Computed values

orthorhombic As3Nb4 (space group No. 63)
functional: DFT (r2SCAN)
bulk modulus: 172 GPa

rhombohedral CMn2Zn (space group No. 166)
functional: DFT (r2SCAN)
bulk modulus: 120 GPa

monoclinic AsIrLa4Te2 (space group No. 10)
functional: r2SCAN+rVV10
bulk modulus: 62 GPa

tetragonal Fe9Ge2Zn (space group No. 139)
functional: DFT (r2SCAN)
bulk modulus: 159 GPa

tetragonal Fe5IrSi2 (space group No. 115)
functional: DFT (r2SCAN)
bulk modulus: 191 GPa

tetragonal Co2Pt (space group No. 139)
functional: DFT (r2SCAN)
bulk modulus: 228 GPa

Fe3Al (space group I4/mmm)
functional: DFT (r2SCAN)
bulk modulus: 156 GPa
measured: Fe3Al (Fm-3m): bulk modulus 144 GPa (single crystal, single-crystal elastic constants)

triclinic Ca2CoO6Ru (space group No. 2)
functional: r2SCAN+U
bulk modulus: 170 GPa